crystal	symmetry	case	observed	method	remark	result
ordered Sc0.5In0.5N	R-3m, no. 166	-	-	PET-OMAD-S+D3(BJ) (machine-learned potential)	-	formation energy -1.06 eV per atom
Cu2SrO3	Cmmm, no. 65	-2% biaxial strain in the (001) plane	Cu2SrO3 (Cmmm): a = 3.93 Å (290 K, powder X-ray diffraction, on the paper's own axes)	DFT-PBE	-	cell parameter a 3.901 Å; unit-cell edge length b 11.35 Å; c-axis lattice parameter 3.612 Å; density ρ 5.457 g/cm3; mean nearest-neighbour distance 2.006 Å; shortest Cu nearest-neighbour distance 1.874 Å
rock-salt yttrium nitride	-	-	band gap = 1.5 eV	hybrid DFT (HSE06)	-	calculated VBM–CBM gap 1.12 eV
Ga4Se3S	P3m1	+3.6% shear strain between [11-20] and [0001]	-	optB88-vdW	-	calculated VBM–CBM gap 0.80 eV
Ni3PdGe2Si2	Pm, no. 6	-	-	DFT (LDA)	-	calculated VBM–CBM gap 0.00 eV
Sn2CuCo	P-3m1, no. 164	-1.6% biaxial strain in the (11-20) plane	-	DFT-PBEsol	-	cell parameter a 3.945 Å; c-axis lattice parameter 4.962 Å; density ρ 8.789 g/cm3; mean nearest-neighbour distance 2.519 Å; shortest Cu nearest-neighbour distance 2.481 Å; maximum distance from Cu to its first-shell neighbors 2.664 Å
MnPtNi2	Pmmm	-	-	DFT-PBE	-	cell parameter a 2.697 Å; unit-cell edge length b 3.634 Å; c-axis lattice parameter 5.251 Å; density ρ 11.86 g/cm3; mean nearest-neighbour distance 2.598 Å; shortest Mn nearest-neighbour distance 2.605 Å
Ga3Al3P2As4	Cm, no. 8	-	-	DFT-PBEsol	-	density ρ 4.113 g/cm3; mean nearest-neighbour distance 2.402 Å; cell parameter a 17.24 Å; unit-cell edge length b 3.960 Å; c-axis lattice parameter 7.920 Å; lattice parameter β (conventional cell) 103.3 deg
CsLiCaF4	P4/mmm	-	-	HSEsol	-	calculated VBM–CBM gap 6.32 eV
Ni2GeSi	Pmc21	+3% uniaxial strain along [001], other dimensions held	-	DFT-PBE	doubtful	E_strained − E_unstrained 8.564 meV atom⁻¹
ordered Ge0.75Si0.25	R3m, no. 160	-	-	PET-OMat-S (machine-learned potential)	without LO-TO splitting	ω_max(Γ) 382 cm-1
BiIn2SbTe4	C2/m, no. 12	-	-	DFT-PBEsol	-	mean atomic volume 31.4 Å³ per atom
AlSb2PTe5	P-3m1, no. 164	P-3m1 order with 0% unlike pairs	-	DFT (LDA)	doubtful: it includes the strain energy of another functional's geometry	total energy with respect to the P3m1-ordered phase -1.507 meV atom⁻¹
SnPtS4	C2/m	-	-	PET-MAD-S 1.6+D3(BJ) (machine-learned potential)	-	GH 26.73 GPa; modulus of elasticity (Hill average) 66.73 GPa; Poisson's ratio νH in the Hill approximation 0.248
TlAsGe2N4	I-4	-	-	PET-MAD-S 1.6 (machine-learned potential)	-	mean atomic volume 13.9 Å³ per atom
ordered In0.5Ga0.5S	P-3m1, no. 164	+0.75% biaxial strain in the (0001) plane	-	PBE+D3(BJ)	without LO-TO splitting	ω_max(Γ) 318 cm-1